Calculated properties

PET-MAD-S 1.6 (machine-learned potential) predicts that CaAu2Si2 [I4/mmm] (at 6 GPa) has a cell volume per atom of 17.9 A^3/atom. Measurements on CaAu2Si2 (I4/mmm) at ambient pressure find a volume of 18.70 Å³/atom (diffraction).

MACE-MPA-0 (machine-learned potential) predicts that Fe₂Ni [#164] has a formation energy from the elements of 0.06 eV atom⁻¹.

PBE+D3 gives β-tin(IV) nitride an electron band mass of 0.10 m_0.

PET-OMat-S (machine-learned potential) predicts that AgCoCrFe [#216] has a second-order elastic constant C11 of 137.5 GPa, a second-order elastic constant C12 of 165.0 GPa and a second-order elastic constant C44 of 30.31 GPa.

PBEsol predicts that HfSi₈TiZr₂ [#8] has a cell volume per atom of 15.6 A^3/atom.

PET-OMat-S (machine-learned potential) predicts that chalcopyrite CuInS2 [I-42d] (-1% biaxial strain in the (100) plane) has a cell volume per atom of 21.6 A^3/atom. In the lab, unstrained CuInS2 (I-42d) shows a volume of 21.20 Å³/atom (diffraction).

SevenNet-0 (machine-learned potential) gives GeO₈Si₂Zr [#5] a bulk elastic modulus of 8 GPa.

PET-OMat-S+D3(BJ) (machine-learned potential) predicts that Sn4GeS5Se5 [P3m1] has a second-order elastic constant C44 of 7.15 GPa.

MACE-MPA-0 (machine-learned potential) predicts that PdRuSc [#74] has a Voigt–Reuss–Hill shear modulus of 43.99 GPa, a modulus of elasticity (Hill average) of 119.9 GPa, a Poisson's ratio (Hill) of 0.362, a vL (polycrystal) of 4.999 km/s, a S-wave velocity of the polycrystalline material of 2.323 km/s and a Debye temperature (elastic) of 302.1 K.

SevenNet-l3i5 (machine-learned potential) gives F₆Fe₂LiNa [#38] (remark: doubtful: it relaxed to a cell whose proportions differ from the given one's by over 8%) a lowest q = 0 optical phonon frequency ν_opt (minus sign if imaginary) of -116.0 cm-1.

GFN1-xTB (tight binding) predicts that Ge3Si13 [Cm] has a harmonic mean of the directional hole effective masses of 0.275 m_0.

r2SCAN predicts that rock-salt TiC [Fm-3m] has a Debye temperature (elastic) of 956.1 K. Measurements on TiC (Fm-3m) find a Debye temperature of 929 K (300 K).

r2SCAN predicts that As₃GaIn₂ [#156] (remark: doubtful: it includes the strain energy of another functional's geometry) has a formation energy from the elements of -0.39 eV atom⁻¹.

optB88-vdW gives CrVS2Se2 [P3m1] a density of states within about 0.2 eV of the Fermi energy of 0.262 states/eV per atom, a spin polarization near the Fermi level of -35.99 % and a max. atomic spin moment ms of 0.942 Bohr magnetons.

r2SCAN predicts that Si₄TaW [#12] (biaxial ε∥ = +2.4%, (010) plane) has a theoretical bandgap energy of 0.00 eV.

PBE gives C₂N₂NbTa₃ [#156] (ε_[0001] = -1%, uniaxial) a mean transverse normal strain of 0.451 %.

r2SCAN gives BiFe₂O₆Sb [#8] a total magnetic moment per atom of 1.00 μB/atom.

PBEsol gives In₃Na₅O₄ [#12] a density of states within about 0.4 eV of the Fermi energy of 0.145 states/eV per atom.

PET-MAD-S 1.6 (machine-learned potential) predicts that CuO (copper(II) oxide) [#131] (P = 8 GPa) has a cell volume per atom of 10.1 A^3/atom. In the lab, CuO (C2/c) at ambient pressure shows a volume of 10.13 Å³/atom (diffraction).

r2SCAN predicts that Nb₄P₈Pt₃ [#115] has a density of states within about 0.4 eV of the Fermi energy of 0.424 states/eV per atom.

r²SCAN+D3(BJ) predicts that BrI₃S₄Sb₄ [#6] (ε_[001] = +1%, uniaxial) has a theoretical minimum direct energy gap of 1.778 eV.

PBEsol gives LaLiP₂Pb [#47] an a of 4.025 Å, a b-axis length of 4.125 Å, a lattice parameter c of 6.402 Å, a ρ_calc of 6.484 g/cc and an average nearest-neighbour interatomic distance of 2.673 Å.

PBEsol predicts that ordered Sn₀.₂₅Ge₀.₅₆₂₅Si₀.₁₈₇₅ [#156] (ε_[0001] = +1.5%, uniaxial) has a cell volume per atom of 25.3 A^3/atom.

r2SCAN predicts that NiPtSi₂ [#26] has a cell volume per atom of 13.5 A^3/atom.